Calculated properties

## MoNb4C2N3 in R-3m, at 5 gigapascals
PBE results
unit cell dimension a: 3.105 Å
unit-cell parameter c: 38.23 Å
ρ_calc: 8.331 g/cm^3
⟨d_NN⟩: 2.192 Å
avg. NN distance at the Mo site (6 neighbors): 2.185 Å

## luzonite-type Ga3AlAs4, at 4 gigapascals
r2SCAN results
unit cell dimension a: 5.579 Å
ρ_calc: 5.125 g/cm^3
⟨d_NN⟩: 2.415 Å
smallest first-neighbour distance of gallium: 2.416 Å
largest Ga–ligand distance in the first coordination shell: 2.416 Å
relative change in volume ΔV/V_0: -4.759 %

## SbVSe4 in P-6m2
PBE+D3(BJ) results
unit cell dimension a: 3.468 Å
unit-cell parameter c: 12.83 Å
ρ_calc: 6.073 g/cm^3
⟨d_NN⟩: 2.652 Å

## La2MnSnO6 in Fm-3m, at 10 GPa
PBE results
unit cell dimension a: 7.968 Å
ρ_calc: 7.189 g/cm^3
⟨d_NN⟩: 2.147 Å
avg. NN distance at the Mn site (6 neighbors): 1.976 Å

## ZrTiH2 in Pm, -0.75% biaxial strain in the (001) plane
PBE results
unit cell dimension a: 5.679 Å
b: 3.101 Å
unit-cell parameter c: 7.870 Å
ρ_calc: 5.093 g/cm^3
⟨d_NN⟩: 1.919 Å
smallest first-neighbour distance of zirconium: 2.005 Å

## MoTiSe3Te in P21/m, under uniaxial strain of +1% in the [100] direction
rev-vdW-DF2 results
unit cell dimension a: 6.272 Å
b: 3.434 Å
unit-cell parameter c: 12.43 Å
ρ_calc: 6.303 g/cm^3
⟨d_NN⟩: 2.584 Å
smallest first-neighbour distance of selenium: 2.515 Å

## HfSnS2Se2 in P3m1, under uniaxial strain of -0.75% in the [11-20] direction
r2SCAN+D3(BJ) results
unit cell dimension a: 3.713 Å
unit-cell parameter c: 12.27 Å
ρ_calc: 5.910 g/cm^3
⟨d_NN⟩: 2.599 Å
smallest first-neighbour distance of hafnium: 2.544 Å
largest Hf–ligand distance in the first coordination shell: 2.674 Å

## NbWS2Se2 in P3m1, biaxially strained by +2% in the (0001) plane
PBE+D3(BJ) results
unit cell dimension a: 3.350 Å
unit-cell parameter c: 12.26 Å
ρ_calc: 6.951 g/cm^3
⟨d_NN⟩: 2.491 Å
smallest first-neighbour distance of niobium: 2.457 Å
largest Nb–ligand distance in the first coordination shell: 2.595 Å

## Bi in C2/m
PBEsol results
unit cell dimension a: 6.959 Å
b: 6.280 Å
unit-cell parameter c: 3.305 Å
ρ_calc: 10.71 g/cm^3
⟨d_NN⟩: 3.228 Å
conventional-cell β: 116.2 °
expt.: Bi (R-3m): density 9747 kg/m³

## HfTi2VO8 in Pm, +2.4% uniaxial strain along [100]
r2SCAN results
unit cell dimension a: 4.725 Å
b: 3.032 Å
unit-cell parameter c: 9.122 Å
ρ_calc: 5.757 g/cm^3
⟨d_NN⟩: 1.919 Å
largest O–ligand distance in the first coordination shell: 2.114 Å

## MnRh in Pm-3m
PBE results
unit cell dimension a: 3.033 Å
ρ_calc: 9.392 g/cm^3
⟨d_NN⟩: 2.627 Å
expt.: a = 3.044 Å (β, CsCl type)

## D022 VAl3 in I4/mmm, biaxially strained by +2.4% in the (001) plane
r2SCAN results
unit cell dimension a: 3.832 Å
unit-cell parameter c: 8.161 Å
ρ_calc: 3.655 g/cm^3
⟨d_NN⟩: 2.709 Å
smallest first-neighbour distance of aluminum: 2.709 Å
largest Al–ligand distance in the first coordination shell: 2.799 Å
expt.: unstrained VAl3 (I4/mmm): a = 3.78, c = 8.321 Å (diffraction)